Simulation summary

crystal  space group  system  experiment  theory  remark  result
Sc2Ge2Se2S3  No. 156  biaxially strained by -0.5% in the (0001) plane  -  rVV10  -  E_strain 0.458 meV atom⁻¹; direction-averaged in-plane stress σip (positive for tension) -0.597 GPa
sodium silver oxide NaAgO  No. 216  biaxially strained by +2% in the (001) plane  -  GGA-PBEsol  -  E_strain 4.918 meV atom⁻¹; direction-averaged in-plane stress σip (positive for tension) 2.825 GPa
Cd5Hg3S7Se  No. 160  -  -  PET-MAD-S 1.6 (machine-learned potential)  -  heat of formation -0.60 eV/atom
ZrSSe  P3m1  -  -  LDA  -  atomic volume 22.2 Å^3/atom
platinum cobalt silicide PtCoSi2  No. 11  -  -  SevenNet-l3i5 (machine-learned potential)  without LO-TO splitting  highest optical phonon frequency at Γ 363 cm⁻¹
Ta3AlC2 MAX phase  -  -2% uniaxial strain parallel to [1-100]  -  PET-MAD-S 1.6 (machine-learned potential)  -  E_strain 3.608 meV atom⁻¹; stress along the uniaxial loading direction (positive for tension) -4.507 GPa
yttrium scandium gallium nitride YSc2GaN4  No. 8  -  -  GGA-PBEsol  -  heat of formation -1.49 eV/atom
1T-HfSe2  P-3m1  -1% biaxial strain in the (0001) plane  -  CHGNet 0.3.0+D3(BJ) (machine-learned potential)  without LO-TO splitting  highest optical phonon frequency at Γ 210 cm⁻¹
AuAlSe2  P3m1  -  -  GGA-PBE  -  N(E) within ~0.2 eV of EF 0.234 states/eV per atom; average vF 2.798 10⁵ m/s
palladium bromide PdBr2  No. 15  -  -  PBE+D3(BJ)  doubtful  total (electronic + ionic) dielectric constant 7.4
magnesium zinc oxide MgZnO2  No. 115  biaxially strained by -2% in the (001) plane  MgZnO2 (alloy, P63mc): band gap 4.5 eV (film)  GW (G₀W₀@PBE)  -  calculated minimum direct band gap 3.606 eV
AlB7N8  Cm  -  -  PBE0@PBE  -  calculated minimum direct band gap 5.984 eV
niobium tungsten sulfide NbWS4  No. 8  biaxially strained by +2.4% in the (100) plane  -  PBE+D3(BJ)  -  d_max from S to its first coordination shell 2.490 Å; out-of-plane strain normal to (100) -0.790 %
BiSb3Se4Te2  No. 160  -  -  PET-OMAD-S+D3(BJ) (machine-learned potential)  -  bulk modulus B0 48 GPa
MgSnO2  P4mm  -  -  r²SCAN+rVV10  doubtful: it includes the strain energy of another functional's geometry  heat of formation -2.00 eV/atom
InGaNSb  No. 156  -  -  r²SCAN+rVV10  doubtful: it includes the strain energy of another functional's geometry  heat of formation 0.02 eV/atom